Calculated properties

PBEsol run on AlW8B3 (space group P422) finished: bulk modulus = 316 GPa
PBEsol run on Ag2CaSiS4 (space group I222) finished: bulk modulus = 54 GPa
PBEsol run on CaMg2Sb2 (space group P-3m1), at 4 GPa finished: bulk modulus = 59 GPa
PET-OMat-S (machine-learned potential) run on SnAu2Ba2SbGe4 (space group Amm2) finished: bulk modulus = 55 GPa
PET-MAD-S 1.6 (machine-learned potential) run on AlCu2BSe4 (space group I-4) finished: bulk modulus = 75 GPa
PET-OMAD-S (machine-learned potential) run on Ga3In2N5 (space group R3m) finished: bulk modulus = 154 GPa
HSE06 run on AgPd5Si (space group P4/mmm) finished: bulk modulus = 154 GPa
PBEsol run on CuNiSrSi (space group P-6m2) finished: bulk modulus = 78 GPa
MACE-MPA-0 (machine-learned potential) run on HfTiNiSi3 (space group Amm2) finished: bulk modulus = 130 GPa
PBEsol run on Ga2Si2O7 (space group C2/m) finished: bulk modulus = 184 GPa
PET-OMat-S (machine-learned potential) run on AlScY2O6 (space group R-3) finished: bulk modulus = 142 GPa
PBEsol run on GaInS2 (space group P2_1/m) finished: bulk modulus = 17 GPa
LDA run on Ga4PAsSb2 (space group P-4m2) finished: bulk modulus = 65 GPa
HSE06 run on Cu5Sc (space group F-43m) finished: bulk modulus = 113 GPa
r2SCAN run on AlK2F6 (space group P-3m1) finished: bulk modulus = 37 GPa
PET-MAD-S 1.6 (machine-learned potential) run on Ca2RbCsSb2 (space group P4mm) finished: bulk modulus = 18 GPa
SevenNet-0 (machine-learned potential) run on BiZrY (space group P4/nmm) finished: bulk modulus = 69 GPa
EAM (force field) run on Mo2W5Ta (space group I4/mmm) finished: bulk modulus = 278 GPa
PBEsol run on Ti3W6AlTa2 (space group Imm2) finished: bulk modulus = 208 GPa
r2SCAN run on CsCl-type cesium iodide, P = 1 GPa finished: bulk modulus = 17 GPa; vs experiment: CsI (Pm-3m) at ambient pressure: bulk modulus 12.6 GPa (295 K, average of room-temperature measurements in Landolt-Börnstein)
PET-OMat-S+D3(BJ) (machine-learned potential) run on lithium aluminum disulfide (space group I-42d) finished: bulk modulus = 52 GPa
HSE06 run on LiNa3Cl4 (space group Imm2) finished: bulk modulus = 21 GPa
MACE-MPA-0 (machine-learned potential) run on Zn4MgTe5 (space group I-4m2) finished: bulk modulus = 44 GPa
PET-OMat-S (machine-learned potential) run on LiZnSBr (space group P3m1) finished: bulk modulus = 40 GPa